Computed values

When PbZrO3 (I4/m) is calculated with HSEsol, the volume is 17 Å³/atom. Experimentally, PbZrO3 (Pbam) has a volume of 14.27 Å³/atom (100 K, diffraction). We ran DFT-r2SCAN on a C interstitial defect (C_i) in Pt13B2 (P-1) and found that its binding energy of one added C atom is -1.54 eV, its volume that one added C atom takes up is 6.3 Å³ and its change of the cell's net moment with one C atom added is 0.00 μB. We ran r2SCAN+rVV10 on Sc6O (P-31m) and found that its shear modulus is 46 GPa and its Young's modulus is 114 GPa. When LaSe2(112) surface (P2_1/c) is calculated with r2SCAN+rVV10, the surface energy is 0.8 J/m2. When Pb7In16HfO40 (Fmm2) is calculated with DFT-HSE06, the calculated band gap is 1.8 eV. When BeSiSb2(102) surface (I-42d) is calculated with r2SCAN+rVV10, the surface energy is 1.0 J/m2. We ran r2SCAN+rVV10 on Rb2SnO2S (Cmcm) and found that its magnetic moment is 0.0 μB/atom. When ScNi (Pm-3m) is calculated with DFT-PBEsol, the bulk modulus is 120 GPa. We ran r2SCAN+DMFT at 600 K with a fixed double counting on L10 FePt (P4/mmm) (double counting: fixed, kelvin: 600) and found that its magnetic ions' share of the states at the poorer edge of the gap by DMFT, taken as 0 if there is no gap or a wide band sets it is 0.00 %. We ran RPA, on RPBE's structures on α-ThSi2-type LaGe2(110) surface and found that its adsorption energy of CO in the RPA is -0.31 eV. We ran RPBE on the (100) surface of Fe3PtN (Pm-3m) and found that its adsorption energy of H by RPBE is -0.38 eV, its adsorption energy of N by RPBE is 0.20 eV and its adsorption energy of H less that of N by RPBE is -0.577 eV. We ran DFT-r2SCAN on La3Ag4Sn4 (Immm) and found that its magnetic moment is 0.0 μB/atom.